Within r2SCAN meta-GGA, GaAl2As3 (P3m1) is found to have a calculated energy band gap of 1.60 eV.
In experiments on unstrained GeS0.5Se0.5 (alloy, Pnma), the band gap is 1.38 eV (polarised absorption and photoreflectance). ordered GeS0.5Se0.5 (P21/m) (uniaxial ε_[010] = +1.5%, ε⊥ = 0) was studied in GLLB-SC, where its calculated energy band gap equals 1.86 eV.
W3CrO12 (Cm) (at 5 GPa) was studied in BLYP, where its calculated energy band gap equals 1.12 eV.
Within B3LYP, Al3PAs2 (Imm2) is found to have a calculated energy band gap of 2.96 eV.
KAgTe (P4/nmm) was studied in RPBE, where its calculated energy band gap equals 0.99 eV.
Within PBE0, Sc2GaAl3N6 (Cm) is found to have a calculated energy band gap of 4.97 eV.
Within HSE06 hybrid DFT, TlGaSTe (Fmmm) is found to have a calculated energy band gap of 0.00 eV.
Within BLYP, B2NP (P3m1) ([1-100] axis strained uniaxially by +1%) is found to have a calculated energy band gap of 1.03 eV.
CuIn (P3m1) was studied in r2SCAN+D3(BJ), where its calculated energy band gap equals 0.00 eV.
Within DFT (PBE), Fe5Co4Pt2Ni3 (P4mm) ([001] axis strained uniaxially by +3%) is found to have a calculated energy band gap of 0.00 eV.
Ag4AlVO6 (F222) was studied in DFT (PBE), where its calculated energy band gap equals 0.21 eV.
ordered Ge0.375Si0.625 (Cmm2) (P = 6 GPa) was studied in HSE06 hybrid DFT, where its calculated energy band gap equals 0.87 eV.
Within DFT (PBEsol), Ti2Ta3NbN6 (P-6m2) is found to have a calculated energy band gap of 0.00 eV.
Within rev-vdW-DF2, ordered W0.5Mo0.5O3 (Amm2) is found to have a calculated energy band gap of 0.16 eV.
Within WC, HfTa3N4 (P-6m2) (in the HfZr3N4 lattice) is found to have a calculated energy band gap of 0.00 eV.
Experiment gives GeBiSbTe4 (trigonal, R-3m) a band gap of 0.2 eV. GeBiSbTe4 (C2/m) was studied in r2SCAN meta-GGA, where its calculated energy band gap equals 0.00 eV.
In experiments on SnO2 (rutile, P42/mnm), the band gap is 3.8 eV (powder, UV-vis-NIR diffuse reflectance). fluorite-type SnO2 was studied in rSCAN, where its calculated energy band gap equals 0.71 eV.
Within r2SCAN meta-GGA, YGaSn (P-62m) is found to have a calculated energy band gap of 0.00 eV.
Experimentally, unstrained BaTiO3 (Pm-3m) has a band gap of 3.41 eV (thermal gap from high-temperature equilibrium conductivity (above 600 C), conductivity minimum vs PO2). Within HSE06 hybrid DFT, cubic BaTiO3 (biaxially strained by +1.2% in the (001) plane) is found to have a calculated energy band gap of 2.92 eV.
In experiments on MgSnO3 (phase not stated), the optical gap is 3.38 eV (film, direct allowed, spray-deposited from 1:1 Mg:Sn solution, annealed at 500 C, Tauc plot). ilmenite-type MgSnO3 was studied in HSE06 hybrid DFT, where its calculated energy band gap equals 4.43 eV.
When CoCl2 (R-3m) is measured, the optical gap is 3.35 eV (single crystal, charge-transfer absorption edge). Within HSEsol, CoCl2 (P-3m1) is found to have a calculated energy band gap of 4.02 eV.
Ba2F2ClI (P4mm) was studied in HSE06@PBE, where its calculated energy band gap equals 5.49 eV.
ScAl3B2N6 (P3m1) (P = 4 GPa) was studied in DFT (PBEsol), where its calculated energy band gap equals 2.39 eV.
As measured, GaSe (P63/mmc) has a band gap of 2.0 eV. Within r2SCAN+D3(BJ), 2H beta-GaSe is found to have a calculated energy band gap of 1.35 eV.
Within DFT (PBEsol), HfZrNb2O8 (Pmm2) (biaxially strained by +2.25% in the (001) plane) is found to have a calculated energy band gap of 0.00 eV.
TaGe2Sb (R3m) (+3% biaxial (0001) strain at constant perpendicular cell length) was studied in r2SCAN meta-GGA, where its calculated energy band gap equals 0.00 eV.
ordered In0.75Ga0.25Se (P3m1) ([1-100] axis strained uniaxially by -2%) was studied in PBE0@PBE, where its calculated energy band gap equals 1.76 eV.
Measurements on AlSb (F-43m) find a band gap of 1.62 eV (300 K). Within WC, AlSb (I-4m2) is found to have a calculated energy band gap of 0.00 eV.
Within HSE06 hybrid DFT, CsAu3O2 (P-3m1) is found to have a calculated energy band gap of 3.14 eV.
In experiments on CaSe (Fm-3m), the band gap is 3.85 eV (NaCl structure, 2 K, indirect, X-Gamma). NaCl-type CaSe was studied in revPBE, where its calculated energy band gap equals 2.17 eV.
Within DFT (PBEsol), CoPd3SiGe3 (Pm) is found to have a calculated energy band gap of 0.00 eV.
Within r2SCAN meta-GGA, LuZnSn (Ima2) is found to have a calculated energy band gap of 0.00 eV.